Computed values

| Compound | Space group | System | Method | Remark | Computed band gap Eg [eV] | measured |
|---|---|---|---|---|---|---|
| RuCoSi2 | P21 | (001) surface, 9.1 Å film | GGA-PBE | - | 0.00 | - |
| CsKAgGaF6 | F-43m | - | r²SCAN | - | 2.99 | - |
| Ge3 N8 Si2 Sn1 | Pm | - | HSE | - | 3.40 | - |
| La3 Lu1 O6 | Cm | (010) slab, film 7.7 angstroms in thickness | DFT-LDA | - | 2.82 | - |
| wurtzite ZnO | P63mc | (10-10) surface, 5.7 Å film | vdW-DF-cx | - | 1.30 | bulk ZnO (P63mc): band gap 3.37 eV (300 K) |
| hexagonal cadmium telluride | - | (11-20) slab, film 9.2 angstroms in thickness | HSE06@PBE | - | 2.35 | CdTe (P63mc): band gap 1.47 eV (film, UV-Vis absorption) |
| Ru2CoAl3 | Cmmm | (100) surface, 6.2 Å film | r²SCAN | - | 0.00 | - |
| wurtzite zinc sulphide | P6_3mc | (11-20) slab, film 7.7 angstroms in thickness | GGA-PBEsol | - | 3.06 | bulk ZnS (2H, P63mc): band gap 3.91 eV (2 K, gap at Gamma) |
| weberite-type Na2NiGaF7 | - | - | GGA-PBEsol | not the ground state | 1.31 | - |
| hexagonal-diamond Ge | P63/mmc | (11-20) surface, 10.0 Å film, hydrogen-capped | DFT-LDA | - | 1.02 | - |
| graphite (C) | P63/mmc | sheet, 4 layers | SCC-DFTB+LJ (tight binding) | - | 0.00 | C (P63/mmc): band gap 0.0 eV (film, 1 layer, electrical transport in field-effect transistors) |
| Ag2 Al1 Cu1 | Cm | (010) slab, film 8.9 angstroms in thickness | r²SCAN | - | 0.00 | - |